Computed values

| crystal | symmetry | case | theory | remark | cell volume per atom [Å³ per atom] | experimental value |
|---|---|---|---|---|---|---|
| HfSe₃TeV | Pm | - | r2SCAN+D3(BJ) | - | 24.2 | - |
| Ir₆TiV | P6̄m2 | external pressure of 10 GPa | SevenNet-0 (machine-learned potential) | - | 13.9 | - |
| AlMo₄Nb₈Ti₃ | Pm3̄m | - | PBEsol | - | 16.5 | - |
| GaIn₂PtZr₄ | P4mm | - | r2SCAN | - | 20.2 | - |
| Ca₂FeHfO₆ | Fm3̄m | - | CHGNet 0.3.0 (machine-learned potential) | - | 12.5 | - |
| CV2 | P-3m1 | +1.2% uniaxial strain along [0001] | r2SCAN | - | 10.8 | unstrained CV2 (Pbcn): volume = 10.99 Å³/atom (diffraction) |
| CuAu-ordered AgInSe₂ | P4̄m2 | - | PBEsol | - | 27.3 | AgInSe2 (I-42d): volume = 27.00 Å³/atom (diffraction) |
| Ge₂LaMnPt | I4̄m2 | - | PET-OMat-S (machine-learned potential) | - | 19.5 | - |
| Ag₂CuFr₃Sb₂ | C2/m | - | PBEsol | - | 36.2 | - |
| Co6AgAl2 | Fmmm | - | PBEsol | - | 11.7 | - |
| MgSe₄Te₂Zn₅ | P31m | - | PBEsol | - | 24.9 | - |
| Hf₂Ni₃V | R3̄m | - | PET-OMat-S (machine-learned potential) | - | 14.4 | - |
| Pb₃Si₃Sn₂ | Amm2 | -1.5% biaxial strain parallel to (001) | PET-MAD-S 1.6 (machine-learned potential) | - | 30.9 | - |
| Co3Ni | R-3m | - | LDA | - | 10.0 | - |
| Au₂O₃S | P2₁/c | - | SevenNet-0 (machine-learned potential) | doubtful: it relaxed to a cell whose proportions differ from the given one's by over 8% | 19.7 | - |
| Cu₇Si₂ | P3̄m1 | - | MACE-MPA-0 (machine-learned potential) | - | 12.0 | - |